NaBa2La4Zn14Al6 [I4/mmm]
functional: r2SCAN+rVV10
rigidity modulus: 28 GPa
E-modulus: 69 GPa

lanthanum tungsten molybdenum oxide La2WMoO6 [#14]
functional: r2SCAN+U
rigidity modulus: 65 GPa
E-modulus: 173 GPa

InGeTe2 [#166]
functional: r2SCAN+rVV10
rigidity modulus: 23 GPa
E-modulus: 60 GPa

RbBa3Sr4Ir4Ta4O24 [P-43m]
functional: r2SCAN
rigidity modulus: 93 GPa
E-modulus: 240 GPa

Zn2Ge3O8 [C2/c]
functional: r2SCAN
rigidity modulus: 45 GPa
E-modulus: 121 GPa

iron cobalt arsenide Fe3Co3As [#166]
functional: PBEsol
rigidity modulus: 59 GPa
E-modulus: 151 GPa

Hg2Al4GeSiAs8 [C2]
functional: r2SCAN+rVV10
rigidity modulus: 39 GPa
E-modulus: 100 GPa

Ti4TaC3N2 [#139]
functional: r2SCAN
rigidity modulus: 216 GPa
E-modulus: 520 GPa

calcium nickel boride CaNi3B2 [#191]
functional: PBEsol
rigidity modulus: 91 GPa
E-modulus: 234 GPa

intermetallic ZrVBi [#139]
functional: r2SCAN+rVV10
rigidity modulus: 38 GPa
E-modulus: 100 GPa

lithium lutetium copper selenide LiLu2CuSe4 [#14]
functional: r2SCAN
rigidity modulus: 29 GPa
E-modulus: 75 GPa

barium zirconium nitride BaZr4N6 [#11]
functional: r2SCAN
rigidity modulus: 51 GPa
E-modulus: 136 GPa

ThSb3N [#11]
functional: r2SCAN+rVV10
rigidity modulus: 28 GPa
E-modulus: 72 GPa

Hf2Ta2B2C3 [#187]
functional: r2SCAN
rigidity modulus: 224 GPa
E-modulus: 534 GPa

LiMgScNb6O11 [#156]
functional: r2SCAN
rigidity modulus: 90 GPa
E-modulus: 231 GPa

strontium tin sulfide Sr3SnS4 [#47]
functional: r2SCAN+rVV10
rigidity modulus: 33 GPa
E-modulus: 82 GPa

titanium aluminum carbide Ti2AlC [#166]
functional: r2SCAN
rigidity modulus: 113 GPa
E-modulus: 268 GPa
measured: Ti2AlC (MAX phase, hexagonal, P63/mmc): shear modulus = 119 GPa; Ti2AlC (P63/mmc): Young's modulus = 277 GPa (polycrystal, ultrasonic speeds of sound)

lithium zinc molybdenum oxide Li2ZnMo2O8 [#146]
functional: r2SCAN+U
rigidity modulus: 13 GPa
E-modulus: 32 GPa

MgSn4Se5 [R-3m]
functional: r2SCAN+rVV10
rigidity modulus: 31 GPa
E-modulus: 78 GPa

TlVTeO6 [P-31c]
functional: r2SCAN
rigidity modulus: 24 GPa
E-modulus: 63 GPa

CuIn5S8 [F-43m]
functional: r2SCAN+rVV10
rigidity modulus: 29 GPa
E-modulus: 77 GPa

K2BaHfW2O9 [P3m1]
functional: r2SCAN
rigidity modulus: 120 GPa
E-modulus: 299 GPa

LiAgCdSiS4 [#82]
functional: r2SCAN+rVV10
rigidity modulus: 17 GPa
E-modulus: 45 GPa

Ba3(O2)4 [#139]
functional: r2SCAN
rigidity modulus: 22 GPa
E-modulus: 58 GPa

KSrCaNF2 [#156]
functional: r2SCAN
rigidity modulus: 31 GPa
E-modulus: 78 GPa

CsAsSeS5 [#11]
functional: r2SCAN+rVV10
rigidity modulus: 6 GPa
E-modulus: 16 GPa

tantalum iron silicide TaFeSi2 [#55]
functional: r2SCAN
rigidity modulus: 134 GPa
E-modulus: 327 GPa

CuZnSc2AlO6 [P2/m]
functional: r2SCAN
rigidity modulus: 57 GPa
E-modulus: 155 GPa

Be8PbGe7P16 [#81]
functional: r2SCAN
rigidity modulus: 67 GPa
E-modulus: 159 GPa

silver gold tantalum selenide AgAu2TaSe4 [#111]
functional: r2SCAN+rVV10
rigidity modulus: 13 GPa
E-modulus: 35 GPa

potassium magnesium phosphide KMg4P3 [#63]
functional: r2SCAN
rigidity modulus: 34 GPa
E-modulus: 83 GPa

Ti2RuO6 [P42/mnm]
functional: r2SCAN+U
rigidity modulus: 105 GPa
E-modulus: 275 GPa